DFT results

Formula & Symmetry & System & measured & Method & Remark & Result \\
\hline
Li3TaO4 & Pmn21 & - & - & HSE06+BSE & - & binding energy of the lowest direct exciton 1.856 eV; energy of the lowest bright exciton 5.495 eV; refractive index at 589 nm with excitons 1.854 \\
Ti₆C₃S₂ & C2/m & ε_biax = -1% in the (100) plane & - & HSE06 & - & calculated band gap 0.00 eV \\
MnNbTa & Imma & magnetic ordering: ferromagnetic & - & BEEF-vdW & doubtful: it includes the strain energy of another functional's geometry & formation energy 0.00 eV/atom \\
NiRu₅W₂ & Amm2 & ε_biax = -1% in the (001) plane & - & HSE06 & - & calculated band gap 0.00 eV \\
PbRhZrLi & F4̄3m & - & - & rVV10 & - & Poisson's ratio (Hill average) 0.311; longitudinal speed of sound in a polycrystal 4.293 km/s; transverse speed of sound in a polycrystal 2.249 km/s; elastic Debye temperature 285.4 K \\
Pt₇Fe₂ & P3̄1m & - & - & WC & - & net magnetic moment 0.94 μB/atom \\
Co₂YB₂ & Fddd & in the YIr₂B₂ lattice & - & HSE06 & - & calculated band gap 0.00 eV \\
NiVLa₂O₆ & R3̄ & ε_biax = -0.5% in the (0001) plane & - & GGA-PBEsol & not the ground state & volume 11.5 Å³/atom \\
NbCr3Al2C2 & P3m1 & - & - & GGA-PBEsol & - & volume 11.7 Å³/atom \\
GaB₃N₂P₂ & - & free-standing 2D crystal, uniaxial ΔL/L0 = -1% along the in-plane direction orthogonal to a shortest lattice vector & - & HSEsol & - & calculated band gap 2.55 eV \\
MoW₂TaSe₈ & Imm2 & - & - & r2SCAN+D3(BJ) & - & formation energy -0.72 eV/atom \\
SnPbMgS₃ & P3m1 & - & - & GGA-PBEsol & - & bulk modulus 65 GPa \\
tetragonal pentamolybdenum trisilicide & - & - & - & LDA & - & density of states within about 0.4 eV of the Fermi level 0.662 states/eV per atom \\
SnZrPb₂O₆ & P4/mmm & - & - & LDA & - & volume 13.4 Å³/atom \\
CrB (chromium monoboride) & P6₃/mmc & - & - & HSE06 & - & density of states within about 0.2 eV of the Fermi level 0.418 states/eV per atom; mean Fermi velocity 5.385 10⁵ m/s \\
B1 zinc oxide & - & uniaxial strain ε = +1.5% along [001] & unstrained ZnO (hexagonal, P63mc): band gap 3.35 eV & HSE06 & - & calculated smallest direct gap 3.814 eV; energy relative to the unstrained cell 0.900 meV/atom; uniaxial stress, positive in tension 1.966 GPa \\
NiTaF6 & P4/mmm & P4/mmm order with 33% unlike pairs & - & MACE-MPA-0 (machine-learned potential) & - & energy relative to the Fm-3m order 237.3 meV/atom \\
KIBr₂ & R3̄m & - & - & PET-OMat-S (machine-learned potential) & - & elastic constant C11 4.44 GPa; elastic constant C12 5.97 GPa; elastic constant C13 6.38 GPa; elastic constant C33 22.87 GPa; elastic constant C44 -3.12 GPa \\
CuScP₂Se₆ & P3̄1c & - & - & r2SCAN+D3(BJ) & - & volume 23.0 Å³/atom \\
Pd2NiSn & P4/mmm & - & - & r²SCAN & - & density of states within about 0.2 eV of the Fermi level 0.435 states/eV per atom; mean Fermi velocity 1.851 10⁵ m/s \\
USbBi & P4/nmm & +1.2% biaxial strain in the (001) plane & - & HSE06 & - & net magnetic moment 0.00 μB/atom \\
LiCd2GaSe4 & I-42m & - & - & HSE06 & - & calculated band gap 2.32 eV \\
Li2BaAsP & I4mm & - & - & SCAN+rVV10 & - & mean electron effective mass 0.40 m_e \\
GeO2 & C2/m & -0.5% uniaxial strain along [001] & unstrained GeO2 (P42/mnm): volume 9.26 Å³/atom (diffraction) & r²SCAN & - & volume 21.5 Å³/atom \\